{"formula": "AgPt5", "sg": "C2/m", "xc": "r2SCAN+SOC", "enthalpy of formation [eV per atom]": 0.0}
{"formula": "Al2SiGeP2", "sg": "Cm", "xc": "r2SCAN+D3(BJ)", "atomic volume [Å3/atom]": 21}
{"formula": "Ga3AlN3P", "sg": "R3m, No. 160", "case": "(0001) biaxial strain, ε_∥ = +2%, ε_⊥ = 0", "xc": "PBEsol+SOC", "theoretical direct gap E_g,dir [eV]": 0.301}
{"formula": "TaSnSSe3", "sg": "P3m1, No. 156", "xc": "rVV10", "enthalpy of formation [eV per atom]": -0.4}
{"formula": "Hf2GaSb3", "sg": "P-4m2", "xc": "PBEsol", "electronic DOS in a window of about ±0.2 eV centered on the Fermi energy [states/eV per atom]": 0.372}
{"formula": "La2PdGa", "sg": "Amm2", "xc": "HSE06", "theoretical bandgap [eV]": 0.0}
{"formula": "Heusler Co2FeSi", "case": "(001) biaxial strain, ε_∥ = +2.25%, ε_⊥ = 0", "xc": "r2SCAN", "electronic DOS in a window of about ±0.2 eV centered on the Fermi energy [states/eV per atom]": 0.155, "average v_F [10⁵ m/s]": 9.955, "spin polarization near E_F [%]": 89.00, "highest spin magnetic moment among all atomic sites [μB]": 3.158, "strain energy [meV per atom]": 16.58, "average in-plane stress (tensile positive) [GPa]": 10.34, "experiment": "unstrained Co2FeSi (L2_1 full Heusler, Fm-3m): ordered moment = 2.6 μB (for Fe, 300 K, XMCD at L2)"}
{"formula": "Cu3Sc2AlO6", "sg": "C2/m, No. 12", "xc": "LDA", "enthalpy of formation [eV per atom]": -2.5}
{"formula": "BiSb3S4Te2", "sg": "Cm, No. 8", "case": "-2% uniaxial strain parallel to [010]", "xc": "rVV10", "atomic volume [Å3/atom]": 28}
{"formula": "Mg3Ta2NbPt6", "sg": "Cmmm, No. 65", "xc": "MS-PBEl", "atomic volume [Å3/atom]": 16}
{"formula": "MgVO3", "sg": "Cmcm, No. 63", "case": "under biaxial strain of +0.8% in the (100) plane", "xc": "HSE06", "unit-cell edge length a [angstrom]": 5.237, "b [angstrom]": 10.16, "lattice constant c [angstrom]": 5.259, "density ρ [g/cc]": 2.926, "average nearest-neighbor distance [angstrom]": 1.824, "minimum first-shell distance around V [angstrom]": 1.636}
{"formula": "Rb2NbF4", "sg": "I4/mmm, No. 139", "xc": "PBEsol", "density ρ [g/cc]": 4.457, "average nearest-neighbor distance [angstrom]": 2.326, "unit-cell edge length a [angstrom]": 4.250, "lattice constant c [angstrom]": 14.02, "mean Rb-site bond distance (CN = 9) [angstrom]": 2.959}
{"formula": "Cu3TaS3Te", "sg": "R3m, No. 160", "case": "+3.38% shear, axes [0001] and [1-100]", "xc": "DD-RSH-CAM", "theoretical direct gap E_g,dir [eV]": 3.520}
{"formula": "PbHg3SeTe3", "sg": "R3m, No. 160", "xc": "LDA", "atomic volume [Å3/atom]": 35}
{"formula": "Y4AgCd", "sg": "P4/mmm, No. 123", "case": "with the lattice vectors of Y4AgIn", "xc": "SCAN+rVV10", "theoretical bandgap [eV]": 0.0}
{"formula": "Hf2RuCu", "sg": "Fm-3m, No. 225", "case": "+1.6% strain along [110], no Poisson relaxation", "xc": "PBEsol", "remark": "without LO-TO splitting", "top zone-centre optical mode [cm⁻¹]": 160}